* orthorhombic In2GaAsSb2 (space group Imm2, No. 44): PET-OMat-S (machine-learned potential) bulk modulus 42 GPa
* orthorhombic SrZrO3 (space group Pnma, No. 62), +1.5% uniaxial strain along [010]: DFT-PBEsol volume 14 Å³/atom [lab value: unstrained SrZrO3 (Pnma): volume = 13.79 Å³/atom (diffraction)]
* tetragonal YSc4N5 (space group I4/mmm, No. 139): DFT-r2SCAN formation energy -2.1 eV/atom
* tetragonal Co2NiCu (space group I4/mmm, No. 139): DFT-PBE (remark: without LO-TO splitting) highest zone-center phonon 263 cm-1
* AgNiGaF6 (space group P-31c): PBE+U largest spin moment on one atom 1.850 μB
* orthorhombic MgSn2ZnO4 (space group Imm2, No. 44), at 3 GPa: r2SCAN+rVV10 electron effective mass 0.57 m_e
* cubic Pb3SiO (space group Pm-3m, No. 221), on the lattice of Ba3SiO: DFT (LDA) (remark: doubtful) density of states within about 0.2 eV of the Fermi level 0.345 states/eV per atom
* orthorhombic GaInAlN3 (space group Imm2, No. 44): DFT (LDA) (remark: doubtful) electron effective mass 0.29 m_e
* monoclinic SnZr3S2Se6 (space group Pm, No. 6): r2SCAN+rVV10 (remark: doubtful: it includes the strain energy of another functional's geometry) formation energy -1.3 eV/atom
* monoclinic LiFeS2O8 (space group C2/m, No. 12): mBJ magnetic moment 0.4 μB/atom
* tetragonal Bi2Cd (space group I4/mmm, No. 139): DFT (LDA) density of states within about 0.2 eV of the Fermi level 0.573 states/eV per atom
* NbSnS2 (space group P63/mmc), at 4.5 GPa: DFT-r2SCAN density of states within about 0.2 eV of the Fermi level 0.298 states/eV per atom
* cubic BaZrO3 (space group Pm-3m), at 3 GPa: DFT-PBE volume 15 Å³/atom [lab value: BaZrO3 (Pm-3m) at ambient pressure: volume = 14.73 Å³/atom (diffraction)]
* CuBiSe2 (space group Pmmn), +1.6% biaxial strain in the (010) plane: PBE+D3(BJ) volume 23 Å³/atom
* trigonal Cu4AlGa3O8 (space group P-3m1, No. 164): DFT-PBE lattice constant a 2.986 Å, lattice constant c 23.08 Å, density 5.764 g/cm³, mean distance to the nearest neighbour 1.906 Å, shortest distance from Ga to its first shell of neighbours 2.009 Å, longest distance from Ga to its first shell of neighbours 2.009 Å
* orthorhombic ordered GaTe0.5S0.5 (space group Ima2, No. 46), -1.5% biaxial strain in the (001) plane: DFT-PBE longest distance from S to its first shell of neighbours 2.331 Å, strain normal to the (001) plane 2.789 %
* cubic TiGe (space group Fm-3m, No. 225): DFT (LDA) elastic constant C44 7.70 GPa, Poisson's ratio (Hill average) 0.379
* tetragonal ordered Hf0.75Zr0.25O2 (space group P-42m, No. 111), -1% uniaxial strain along [001]: DFT-PBEsol calculated band gap 4.3 eV
* trigonal WZr7N8 (space group P-3m1, No. 164): DFT-PBEsol density 8.137 g/cm³, mean distance to the nearest neighbour 2.266 Å, lattice constant a 6.197 Å, lattice constant c 5.734 Å, mean distance from the Zr site to its 6 nearest neighbours 2.301 Å
* InSbSeTe2, 2D form: DFT-PBEsol (remark: doubtful) ionization potential 5.4 eV
* LiBaTiBiO6 (space group F-43m), at 12 GPa: GLLB-SC (remark: doubtful) hole mass (harmonic mean over directions) 1.667 m_e
* cubic Ba2ZrTiO6 (space group Fm-3m, No. 225), -0.8% biaxial strain in the (110) plane: SevenNet-l3i5+D3(BJ) (machine-learned potential) volume 14 Å³/atom
* hexagonal LaRu3GeSi (space group P63/mmc, No. 194): SevenNet-l3i5 (machine-learned potential) volume 17 Å³/atom
* hexagonal WSbI (space group P-6m2, No. 187), at 4.5 GPa: rev-vdW-DF2 lattice constant a 3.324 Å, lattice constant c 14.15 Å, density 10.61 g/cm³, mean distance to the nearest neighbour 2.782 Å, shortest distance from W to its first shell of neighbours 2.767 Å, longest distance from W to its first shell of neighbours 2.796 Å
* rock-salt TlCl: GW (G0W0 from PBEsol) calculated smallest direct gap 3.400 eV [lab value: TlCl (CsCl structure, Pm-3m): smallest direct gap = 3.41 eV (4.2 K, X6+ to X6-)]
* monoclinic MgSn5O6 (space group Cm, No. 8): MACE-MPA-0+D3(BJ) (machine-learned potential) bulk modulus 49 GPa
* trigonal NbSeTe (space group P3m1, No. 156), -3.6% biaxial strain in the (0001) plane: DFT-r2SCAN calculated band gap 0.0 eV
* TaNbN2 (space group Pm), +1% uniaxial strain along [100]: PET-OMat-S (machine-learned potential) volume 12 Å³/atom
* InAlN2 (space group P3m1): DFT-PBE calculated smallest direct gap 0.549 eV [lab value: Al0.5In0.5N (alloy, wurtzite, P63mc): optical gap = 2.56 eV (film, sputtered on sapphire, degenerate n-type 10^20-10^21 cm-3, Burstein-Moss shifted)]
* hexagonal Mn3Ir (space group P63/mmc, No. 194), -0.75% uniaxial strain along [1-100]: DFT-PBE mean transverse strain 0.214 %
* tetragonal IrCoAl2 (space group P4/mmm, No. 123): DFT-PBEsol magnetic moment 0.0 μB/atom
* orthorhombic Pb3ZrSn2O9 (space group Pmm2, No. 25), +1% biaxial strain in the (001) plane: DFT-r2SCAN longest distance from O to its first shell of neighbours 2.164 Å, strain normal to the (001) plane -0.808 %